2H-AlN, (10-10) slab, 10.8 Å thick film
functional: HSE06@PBE
theoretical smallest direct gap: 3.969 eV
experiment: bulk AlN (wurtzite, P63mc): band gap 6.0 eV (300 K)

B20 AuBe, indium on the gold site (In_Au), 1 in every 16 substituted
functional: PBEsol
density of states within about 0.4 eV of the Fermi level: 0.134 states/eV per atom

PtIr3Ge2Si2 (space group Pm)
functional: MACE-MPA-0 (machine-learned potential)
volume: 15.4 Å³/atom

GaAl4As5 (space group Imm2), (100) surface, 8.0 Å film
functional: PBEsol
electron affinity: 4.24 eV

Sn4Ge3 (space group C2/m), (001) slab, 18.4 Å thick film
functional: r²SCAN
work function: 4.27 eV

CsRbSe (space group P4/nmm), (100) slab, 8.6 Å thick film
functional: PW91
remark: doubtful: it includes the strain energy of another functional's geometry
surface energy: 0.26 J/m2

IrNiSi2, (010)-oriented film, around 12 Å in thickness, indices relative to the ordered structure's axes, outermost Ir exchanged for Pt
functional: RPBE
density of states within about 0.2 eV of the Fermi level: 0.419 states/eV per atom

TiCd (space group P4/nmm), (100) slab, 8.6 Å thick film
functional: PBEsol
density of states within about 0.2 eV of the Fermi level: 1.061 states/eV per atom

B1 ScN, (001) slab, 9.0 Å thick film
functional: PBE
mean distance to the nearest neighbour: 2.194 Å
distance between the film's outermost nuclei: 6.676 Å
shortest distance between two atoms: 2.184 Å

α-Si3N4, oxygen on the nitrogen site (O_N) (site 2 of 4), 1 in every 16 substituted
functional: MACE-MPA-0 (machine-learned potential)
substitution energy: -1.60 eV

MgTaNbO6 (space group P42nm), neutral Nb-on-Ta antisite, 36-atom cell, from the pure elements
functional: PBE
formation energy: 0.50 eV

β-GaSe (space group P63/mmc), sheet, 1 layer
functional: LDA
electron affinity: 3.78 eV
experiment: GaSe (phase not stated): electron affinity 3.35 eV

ZrOSe (space group P213)
functional: PBEsol
volume: 16.2 Å³/atom

MgZnSe2 (space group P3m1)
functional: PET-OMAD-S (machine-learned potential)
remark: without LO-TO splitting
highest zone-center phonon frequency: 288 cm-1

AlSb (space group F-43m), (110) slab, 13.1 Å thick film
functional: PW91
remark: doubtful: it includes the strain energy of another functional's geometry
surface energy: 0.55 J/m2

Co (space group Fm-3m), (001) slab, 5.2 Å thick film
functional: revPBE
net magnetic moment: 1.77 μB/atom

IrCu (space group P-6m2)
functional: MACE-MPA-0 (machine-learned potential)
formation energy: 0.10 eV/atom

MnFeNi (space group P3m1), (11-20) slab, 3.6 Å thick film
functional: PBEsol
remark: doubtful
surface energy: 3.23 J/m2

NiGe, (001)-oriented film, thickness ≈ 9 Å, Si substituted for the outermost Ge
functional: r²SCAN
remark: doubtful
density of states within about 0.2 eV of the Fermi level: 0.467 states/eV per atom

HfTaSi2 (space group R-3m)
functional: PBE
density of states within about 0.2 eV of the Fermi level: 0.531 states/eV per atom
mean Fermi velocity: 4.762 10⁵ m/s

MgO (space group Fm-3m), (110) surface, 4.5 Å film
functional: PBE
theoretical smallest direct gap: 1.326 eV
experiment: bulk MgO (Fm-3m): band gap 7.8 eV

Sn3N4 (space group I-43d)
functional: PBE
volume: 15.3 Å³/atom

BiCl (space group C2/m), neutral bismuth vacancy defect (v_Bi) (5-fold site), 24-atom host supercell
functional: r2SCAN+D3(BJ)
mean outward shift of the defect site's first shell of neighbours: 0.001 Å
largest shift of a host atom: 0.846 Å

TiNiGe (space group Pnma), (010) slab, 7.5 Å thick film
functional: LDA
theoretical band gap: 0.00 eV